Calculated properties

Experiment gives CsCdBr3 (Pm-3m) a volume of 30.28 Å³/atom (diffraction). Within r2SCAN, cubic perovskite CsCdBr3 [Pm-3m, no. 221] is found to have a V/N of 34 Å^3/atom.